Calculated properties

Crystal; Symmetry; Case; measured; Method; Result
Sn6GeSi9; R3m; -1% uniaxial strain along [11-20]; -; DFT (PBE); "E(ε) − E(0) 0.844 meV atom⁻¹; σ (uniaxial, tension positive) -0.938 GPa"
2H-tin disulfide; -; -; -; PET-OMat-S+D3(BJ) (machine-learned potential); V/N 23 Å3/atom
SnSi2O6; C222; on the lattice of GeSi2O6; -; DFT (PBEsol); "mean nearest-neighbour distance 1.634 Å; mean distance between the tin site and the 4 closest atoms 1.918 Å"
double perovskite BYNO; -; +1.5% biaxial strain in the (110) plane, other dimensions held; unstrained Ba2YNbO6 (Fm-3m): band gap 3.8 eV (powder, diffuse reflectance); DFT (PBE); theoretical direct band gap 2.906 eV
2H-gallium antimonide; -; -; -; PET-OMAD-S (machine-learned potential); V/N 28 Å3/atom
ZrTi5N6; C2/m; +0.5% uniaxial strain along [100]; -; DFT (LDA); density of electronic states g(E) within roughly 0.4 eV on either side of the Fermi level 0.410 states/eV per atom
Al2AsBi; P3m1; on the lattice of Al2AsSb; -; DFT (PBEsol); lowest optical phonon frequency at Γ (imaginary shown as negative) 32.35 cm-1
ScZnInO4; R3m; +1.5% biaxial strain in the (11-20) plane; -; DFT (r2SCAN); "c-axis length 26.84 Å; ρ 5.320 g/cm³; mean nearest-neighbour distance 2.043 Å; minimum distance from Sc to its nearest neighbors 1.969 Å; longest Sc–neighbour distance in the first coordination sphere 2.158 Å; relative change in the (11-20) interplanar spacing -1.432 %"